First-principles data

Formula; Symmetry; System; lab value; Method; Result
Na2Te; Pnma; substitutional P impurity at the Te site (PTe), substituted fraction x = 1/8; -; GGA-PBE; "lattice constant a 7.854 Å; lattice constant b 4.761 Å; lattice constant c 9.366 Å; mean distance from the doped site to its 9 nearest neighbours 3.136 Å; change in volume per atom -2.563 %"
ordered Sn0.5Ge0.5O2; Immm; -; -; GGA-PBE; "lattice constant a 6.607 Å; lattice constant b 6.616 Å; lattice constant c 12.28 Å; density 6.321 g/cm³; mean distance to the nearest neighbour 1.950 Å; mean distance from Ge to its 6 nearest neighbours 1.951 Å"
Al4CuRu; P4/mmm; substitutional Pt impurity at the Cu site (PtCu), doped with 25% platinum; -; GGA-PBE; "lattice constant a 4.311 Å; lattice constant c 5.486 Å; mean distance from the doped site to its 10 nearest neighbours 2.629 Å; change in volume per atom 0.924 %"
NbMoAs2; P-3m1; Sn substituting for As (site 2 of 2), 1 in 16; -; r²SCAN; "lattice constant a 6.784 Å; lattice constant c 6.863 Å; mean distance from the doped site to its 6 nearest neighbours 2.747 Å; change in volume per atom 1.424 %"
Sr2Ni2SiGe; Pmm2; As substituting for Ge, 1 in 4; -; GGA-PBEsol; "lattice constant a 4.004 Å; lattice constant b 4.601 Å; lattice constant c 6.907 Å; mean distance from the doped site to its 3 nearest neighbours 2.355 Å; change in volume per atom -0.449 %"
Al2GaSb3; P3m1; substitutional Si impurity at the Ga site (SiGa) (site 1 of 2), substituted fraction x = 1/6; -; r²SCAN; "lattice constant a 4.355 Å; lattice constant c 21.46 Å; mean distance from the doped site to its 4 nearest neighbours 2.654 Å; change in volume per atom 0.166 %"
tungstenite (WS2); P6_3/mmc; substitutional As impurity at the S site (AsS), substituted fraction x = 1/16; -; rev-vdW-DF2; "lattice constant a 3.188 Å; lattice constant c 12.25 Å; mean distance from the doped site to its 3 nearest neighbours 2.544 Å; change in volume per atom -0.002 %"
Bi2O2Se; I4/mmm; -; a = 3.891, c = 12.213 Å (diffraction); GGA-PBE; "lattice constant a 3.926 Å; lattice constant c 12.42 Å; density 9.175 g/cm³; mean distance to the nearest neighbour 2.538 Å; mean distance from Bi to its 4 nearest neighbours 2.341 Å"
HfTiSi2; P21/m; -; -; GGA-PBE; "lattice constant a 5.143 Å; lattice constant b 3.715 Å; lattice constant c 6.750 Å; density 7.276 g/cm³; mean distance to the nearest neighbour 2.538 Å; β of the conventional cell 90.94 °"
moissanite-6H (SiC); -; substitutional Al impurity at the Si site (AlSi) (site 3 of 3), substituted fraction x = 1/24; -; GGA-PBE; "lattice constant a 3.099 Å; lattice constant c 15.25 Å; mean distance from the doped site to its 4 nearest neighbours 1.986 Å; change in volume per atom 0.675 %"
Al4P2AsSb; P-42m; -; -; GGA-PBE; "lattice constant a 5.738 Å; lattice constant c 5.747 Å"
Pt2Si; I4/mmm; -; a = 3.93, c = 5.91 Å (tetragonal); GGA-PBEsol; "lattice constant a 3.931 Å; lattice constant c 5.942 Å"
ZrO2; Pca2_1; substitutional N impurity at the O site (NO) (3-fold site), substituted fraction x = 1/16; -; r²SCAN; "lattice constant a 5.287 Å; lattice constant b 5.084 Å; lattice constant c 5.121 Å; mean distance from the doped site to its 3 nearest neighbours 2.172 Å; change in volume per atom 0.689 %"
B2AsSb; R3m; -; -; LDA; "lattice constant a 3.519 Å; lattice constant c 17.27 Å"
Al5Ni2Co2Ir; R3m; -; -; GGA-PBEsol; "lattice constant a 4.077 Å; lattice constant c 24.99 Å"
ordered AlP0.2As0.8; R3m; -; -; GGA-PBE; "lattice constant a 4.024 Å; lattice constant c 49.28 Å"
CoNi3Si8; Pm-3m; Ge substituting for Si, 1 in 16; -; GGA-PBE; "lattice constant a 5.425 Å; mean distance from the doped site to its 4 nearest neighbours 2.387 Å; change in volume per atom 1.163 %"
MnGeCl6; R3; -; -; rev-vdW-DF2; "lattice constant a 6.163 Å; lattice constant c 17.19 Å; density 2.999 g/cm³; mean distance to the nearest neighbour 2.353 Å; mean spacing of the layers 5.729 Å"
AlScO3; R32; substitutional Zn impurity at the Al site (ZnAl), substituted fraction x = 1/8; -; GGA-PBE; "lattice constant a 5.128 Å; lattice constant c 13.81 Å; mean distance from the doped site to its 6 nearest neighbours 2.131 Å; change in volume per atom 1.456 %"
fcc Al; -; -; a = 4.05 Å (fcc, 298 K, X-ray diffraction), density 2.7 g/cm³ (cubic, 293 K); GGA-PBEsol; "lattice constant a 4.015 Å; density 2.768 g/cm³; mean distance to the nearest neighbour 2.839 Å; shortest distance between two atoms 2.839 Å"
Al2Zn; P-3m1; -; -; GGA-PBEsol; "lattice constant a 2.847 Å; lattice constant c 6.674 Å; density 4.232 g/cm³; mean distance to the nearest neighbour 2.745 Å; shortest distance between two atoms 2.745 Å"
berndtite (SnS2); P-3m1; -; a = 3.65, c = 5.89 Å (CdI2 type), density 4.5 g/cm³ (berndtite, synthetic); PBE+D3(BJ); "lattice constant a 3.664 Å; lattice constant c 5.788 Å; density 4.512 g/cm³; mean distance to the nearest neighbour 2.580 Å; mean spacing of the layers 5.788 Å"
wurtzite CdS; P6_3mc; substitutional Bi impurity at the S site (BiS), substituted fraction x = 1/18; -; GGA-PBEsol; "lattice constant a 4.143 Å; lattice constant c 6.824 Å; mean distance from the doped site to its 4 nearest neighbours 2.798 Å; change in volume per atom 2.211 %"
CdPbSTe; R3m; -; -; GGA-PBE; "lattice constant a 4.271 Å; lattice constant c 21.02 Å; density 7.190 g/cm³; mean distance to the nearest neighbour 2.933 Å; shortest distance between two atoms 2.803 Å"
Li2ZnSnO4; C2/m; -; -; GGA-PBE; "lattice constant a 10.11 Å; lattice constant b 3.122 Å; lattice constant c 5.342 Å; β of the conventional cell 101.5 °"
BaCaHf2O6; I-42m; -; -; GGA-PBEsol; "lattice constant a 5.725 Å; lattice constant c 8.318 Å; density 7.680 g/cm³; mean distance to the nearest neighbour 2.186 Å; mean distance from Hf to its 6 nearest neighbours 2.083 Å"
B1 AlN; -; -; "a = 4.045 Å (rock-salt (B1), X-ray powder diffraction); AlN (point group 6mm, P63mc): density 3.26 g/cm³"; GGA-PBE; "lattice constant a 4.076 Å; density 4.020 g/cm³; mean distance to the nearest neighbour 2.038 Å; mean distance from Al to its 6 nearest neighbours 2.038 Å"
In2CS; P3m1; -; -; GGA-PBEsol; "lattice constant a 3.790 Å; lattice constant c 6.619 Å; density 5.521 g/cm³; mean distance to the nearest neighbour 2.269 Å; shortest distance between two atoms 2.150 Å"
SnGe2SeTe2; P3m1; -; -; GGA-PBE; "lattice constant a 4.237 Å; lattice constant c 10.97 Å"
In3P2As; P3m1; -; -; GGA-PBEsol; "lattice constant a 4.203 Å; lattice constant c 10.30 Å"
ZrTi3O8; C222; -; -; GGA-PBE; "lattice constant a 5.444 Å; lattice constant b 10.02 Å; lattice constant c 5.452 Å"
NaLiNb2O6; R3; -; -; GGA-PBEsol; "lattice constant a 5.274 Å; lattice constant c 14.83 Å"